Q: What does PET-OMat-S (machine-learned potential) give for tetragonal Cr$_{3}$Pt$_{5}$ (P4/mmm, no. 123) (remark: doubtful: it relaxed to a cell whose proportions differ from the given one's by over 8%)?
A: The cell volume per atom is 14.0 Å³/atom.

Task: estimate the vdW-DF-cx+U result for rhombohedral KGdTe$_{2}$ (R$\bar{3}$m, no. 166).
Answer: cell volume per atom 35.3 Å³/atom
Experimentally, it has a volume of 35.66 Å³/atom (diffraction).